First-principles data

formula	symmetry	theory	sound velocity, longitudinal [km s⁻¹]	shear wave velocity [km s⁻¹]	Debye temperature θ_D [K]	measured
vulcanite CuTe	Pmmn	LAK	2.39	1.25	133	-
shandite Co3Sn2S2	-	r²SCAN	5.18	2.94	389	-
Ba4Cu3Ge20 clathrate	-	PBE	3.94	2.08	241	Debye temperature 283 K (clathrate, X-ray powder diffraction)
B1 lead(II) telluride	-	revTPSS	3.04	1.76	168	longitudinal speed of sound 2900 m/s, or 2.9 km/s (NaCl type), transverse speed of sound 1600 m/s (NaCl type), Debye temperature 125 K (cubic, single crystal)
orthorhombic elemental iodine	-	r2SCAN+rVV10	2.27	1.34	117	Debye temperature 106 K (calorimetric, heat capacity Debye fit)
PtHg2	P4/mmm	LAK	2.53	1.12	125	Debye temperature 167 K (tetragonal, from two-phase Hg63Pt37 sample, Mössbauer recoil-free fraction)
half-Heusler ZrCoSb	F-43m	vdW-DF2	5.11	2.90	351	longitudinal speed of sound 5.488 km/s (half-Heusler, ceramic), transverse speed of sound 3.144 km/s (half-Heusler, ceramic), Debye temperature 376 K (polycrystal, 96% dense, from elastic constants, from pulse-echo sound velocities)
rhombohedral samarium metal	-	AM05	3.01	1.77	183	longitudinal speed of sound 2.875 km/s (293 K), transverse speed of sound 1.618 km/s (293 K), Debye temperature 169 K (α, 0 K, from elastic constants)